Computed values

With GGA-PBE, we obtain for rhodium(III) sulfide (space group #167) (at 1.5 GPa) a calculated minimum direct band gap of 0.655 eV. Measurements on Rh2S3 (Pbcn) at ambient pressure find a band gap of 0.8 eV (300 K, thermal activation).
With HSE06@PBE, we obtain for K3 Nb2 O9 Ta1 (space group #65) (+1.6% biaxial strain in the (001) plane) a calculated minimum direct band gap of 3.690 eV.
With WC, we obtain for a sheet of In2SeS (-1% biaxial strain in its plane) a calculated minimum direct band gap of 1.739 eV.
Calculations on S1 Se1 W1 (space group #8) (+0.8% biaxial strain in the (100) plane) with GFN1-xTB (tight binding) yield a calculated minimum direct band gap of 1.579 eV. As measured, S1 Se1 W1 (alloy, P63/mmc) has an optical gap of 1.77 eV (1 layer, micro-photoluminescence peak).